According to PBE0, BaMoO4 [#11] has a computed Eg of 6.55 eV. Experimentally, BaMoO4 (scheelite, I41/a) has an optical gap of 4.5 eV (powder, ball-milled 5 h at 500 rpm, crystallite size 24 nm, UV-Vis absorption).
According to HSE06 hybrid DFT, Na2InGaSe4 [#82] (at 0.5 GPa) has a computed Eg of 2.62 eV.
According to HSE03, InAuAs2 [#10] has a computed Eg of 0.00 eV.
At the HSE06 hybrid DFT level, VSe [#194] ((0001)-plane biaxial strain: -2.4%, cell clamped out of plane) (remark: not the ground state; doubtful) shows a computed Eg of 1.13 eV.
At the evGW0@r²SCAN level, AuAsS2 [#2] shows a computed Eg of 1.18 eV.
According to HISS+SOC, In4N2PSb [Cm] has a computed Eg of 0.00 eV.
At the HSE06 hybrid DFT level, RbCa2Cl5 [#71] (at 1.5 GPa) shows a computed Eg of 6.24 eV.
At the WC level, MgCdSSe [#25] shows a computed Eg of 1.50 eV.
At the HSE06 hybrid DFT level, AgZnInSe3 [#8] (same cell size and shape as AgCdInSe3) shows a computed Eg of 0.80 eV.
At the RS-DDH level, CdHgZnSe3 [#44] shows a computed Eg of 0.96 eV.
According to HSE06 hybrid DFT, SrAl2O4 [C2] (+1.5% biaxial strain in the (010) plane) has a computed Eg of 5.76 eV. When unstrained SrAl2O4 (P21) is measured, the band gap is 6.5 eV.
At the HSE06 hybrid DFT level, Mg3BN3 [P4/mmm] (+3% biaxial strain in the (001) plane) shows a computed Eg of 0.94 eV.
At the DFT (PBEsol) level, HfTiGaC [#164] shows a computed Eg of 0.00 eV.
At the HSE06 hybrid DFT level, Cu3AsSe4 [#215] (at 1 GPa) shows a computed Eg of 0.00 eV. When Cu3AsSe4 (I-42m) at ambient pressure is measured, the band gap is 0.88 eV (298 K).
At the DFT (PBEsol) level, BeGaAlSe4 [#82] shows a computed Eg of 1.77 eV.
According to DFT-LDA, PtTeI2 [#11] has a computed Eg of 0.55 eV.